First-principles data

According to HSE06, Hg4GeS6 (Cc) has a formation energy of -0.3 eV per atom.

At the r²SCAN level, Y2AgS (R-3m) shows a formation energy of -1.2 eV per atom.

According to r²SCAN, Al₂InAu₆ (C2/c, no. 15) has a formation energy of -0.3 eV per atom.

At the HSE06 level, Nb₈TlLi₂₃O₃₂ (Cm, no. 8) shows a formation energy of -2.4 eV per atom.

At the r²SCAN level, L12 AuCu₃ (Pm-3m, no. 221) shows a formation energy of 0.0 eV per atom. As measured, it has a formation enthalpy of -29 kJ/mol (320 K).

According to r2SCAN+rVV10, Sc₄Se₅S (C2/m, no. 12) has a formation energy of -1.9 eV per atom.

According to r²SCAN, CuEuH₃ (Pm-3m, no. 221) has a formation energy of -0.4 eV per atom.

According to r2SCAN+rVV10, Ga₂SrAs₂ (R-3m, no. 166) has a formation energy of -0.8 eV per atom.

At the r²SCAN level, Ir₃Sc₂Si₄ (Cmce, no. 64) shows a formation energy of -1.0 eV per atom.

According to r²SCAN, maslovite (PtBiTe) has a formation energy of -0.4 eV per atom.

According to r²SCAN, Al₃GaN₄ (Pm, no. 6) has a formation energy of -1.4 eV per atom.

At the r2SCAN+rVV10 level, InNi₄Sb₁₂ (Im-3, no. 204) shows a formation energy of -0.1 eV per atom.

At the r²SCAN level, Sn₂NiZr₆ (P-62m, no. 189) shows a formation energy of -0.5 eV per atom.

According to r2SCAN+rVV10, AgCd2GaSe4 (I-42m) has a formation energy of -0.6 eV per atom.

At the r²SCAN level, Pt₁₆Y₁₅CaP₁₆ (Fmm2, no. 42) shows a formation energy of -1.5 eV per atom.

At the r²SCAN level, Pd₄LaSi₂ (P4₂/mnm, no. 136) shows a formation energy of -0.8 eV per atom.

According to r²SCAN, SnZr₃N (Pm-3m, no. 221) has a formation energy of -0.9 eV per atom.

At the r²SCAN level, BaTa2Nb2O6 (P4/mmm) shows a formation energy of -2.7 eV per atom.

According to r2SCAN+rVV10, ScNb₃P₆O₂₄ (R3, no. 146) has a formation energy of -2.7 eV per atom.

According to r²SCAN, ZrCu2Cd (Fm-3m) has a formation energy of -0.2 eV per atom.

According to r²SCAN, Ag2Al2Sn2Se7 (P1) (no spin) has a formation energy of -0.5 eV per atom.

According to r²SCAN, Co₃FeTb₂ (R-3m, no. 166) has a formation energy of -0.1 eV per atom.

According to r2SCANh, Sn₄Ga₈Mg₃PbN₁₆ (I-4m2, no. 119) (spin polarization neglected) has a formation energy of -0.4 eV per atom.

At the r2SCAN+rVV10 level, Ca3GaN3 (P63/m) shows a formation energy of -1.0 eV per atom.